Computed values

PBEsol gives Pb2SnSTe2 in P3m1 a cell volume per atom of 29.8 Å^3/atom. SevenNet-0+D3(BJ) (machine-learned potential) gives ordered Sn0.5Si0.125Ge0.375 in Cm (+1% strain applied along the [001] axis) a strain energy per atom of 0.329 meV/atom and a uniaxial stress (+ tensile, − compressive) of 0.365 GPa. PBEsol predicts that Sc2NbVO7 in Cm (remark: without LO-TO splitting) has a highest phonon wavenumber at q = 0 (without LO–TO splitting) of 817 cm-1. PBEsol+D3(BJ) gives RbAu3S2 in P-3m1 (remark: doubtful: it relaxed to a cell whose proportions differ from the given one's by over 8%) a cell volume per atom of 24.1 Å^3/atom. r²SCAN+SOC gives Hf2W in I4/mmm a ΔHf of 0.16 eV atom⁻¹. HSEsol gives NbVFe in Imma a calculated E_gap of 0.00 eV. PBEsol predicts that Sc2PO in R-3m has a Debye temperature from elastic constants of 604.6 K. PET-OMat-S (machine-learned potential) predicts that paramontroseite VO2 in Pnma (remark: doubtful: it relaxed to a cell whose proportions differ from the given one's by over 8%) has a lowest optical phonon frequency at Γ (imaginary shown as negative) of 85.12 cm-1. PBEsol gives CaMn2As2 in P-3m1 ((0001)-plane biaxial strain: +2%) (remark: not the ground state; without LO-TO splitting) a highest phonon wavenumber at q = 0 (without LO–TO splitting) of 285 cm-1. HSE06 predicts that CsKPdGe2 in P-6m2 has a ΔHf of -0.15 eV atom⁻¹. HSE06 gives RuSn2 in I4/mcm (remark: without LO-TO splitting) a highest phonon wavenumber at q = 0 (without LO–TO splitting) of 239 cm-1. HISS predicts that Cd2Hg2S3Te in Pc has an orientationally averaged effective hole mass (harmonic average) of 0.329 mₑ and a formation energy referenced to the Pmn21 phases of Hg4S3Te and Cd4S3Te of 1.252 meV/atom. r²SCAN+rVV10 gives SrCa3P2 in R-3m a cell volume per atom of 36.5 Å^3/atom. LDA predicts that SrCaAu2Zn in Imm2 (+2% strain applied along the [001] axis) has a calculated E_gap of 0.00 eV. GAM gives RbCdP in P63/mmc (keeping the KCdP lattice) (remark: without LO-TO splitting) a highest phonon wavenumber at q = 0 (without LO–TO splitting) of 247 cm-1. PET-OMat-S (machine-learned potential) predicts that Al6BP7 in R3m (remark: without LO-TO splitting) has a highest phonon wavenumber at q = 0 (without LO–TO splitting) of 703 cm-1. LDA predicts that CaIn2SnO6 in R3 has a cell volume per atom of 12.8 Å^3/atom. MACE-MPA-0 (machine-learned potential) predicts that Al5P2As3 in I-4m2 has a Hill-averaged shear modulus GH of 38.49 GPa, an E_VRH of 100.9 GPa, a second-order elastic constant C11 of 149.5 GPa, a second-order elastic constant C12 of 45.35 GPa, a second-order elastic constant C13 of 73.33 GPa and a second-order elastic constant C33 of 116.5 GPa. PBEsol+DMFT gives Ta2VFe2Co in C2/m a largest local d moment surviving at long times in the paramagnet of 0.531 μ_B, a maximum equal-time d-shell moment of 1.880 μ_B and a quasiparticle mass renormalization of 1.419. LDA predicts that hexagonal Fe3Sn ((0001)-plane biaxial strain: +2.4%) has a density of electronic states g(E) within roughly 0.2 eV on either side of the Fermi level of 0.977 states/eV per atom, a spin polarisation of the electronic states near the Fermi level of -28.35 %, a maximum site-projected spin moment of 2.042 μ_B, a strain energy per atom of 12.25 meV/atom and a mean biaxial stress (tension positive) of 5.769 GPa. In the lab, unstrained Fe3Sn (P63/mmc) shows an ordered moment of 2.2 μB (for Fe, saturation magnetisation). r²SCAN+D3(BJ)-ATM predicts that SrScInO4 in Cmc21 (remark: doubtful) has an orientationally averaged effective hole mass (harmonic average) of 2.361 mₑ. r²SCAN+rVV10 predicts that TlHgFCl2 in P21/m (remark: without LO-TO splitting) has a highest phonon wavenumber at q = 0 (without LO–TO splitting) of 300 cm-1. r²SCAN gives Fr2CuAgO4 in Amm2 (remark: doubtful: two programs disagree under PBEsol) an electron effective mass m* of 2.99 mₑ. DD-r²SCANH gives A-type yttrium(III) oxide in P-3m1 a calculated E_gap of 6.79 eV. In the lab, Y2O3 (bixbyite, Ia-3) shows a band gap of 5.5 eV.